| compound | symmetry | functional | mean atomic volume [Å³ per atom] | expt. |
|---|---|---|---|---|
| AgPS3 | #12 | r²SCAN+rVV10 | 21.0 | volume = 21.13 Å³/atom (diffraction) |
| Cd2ZnTe2Se | #156 | r²SCAN+rVV10 | 30.2 | - |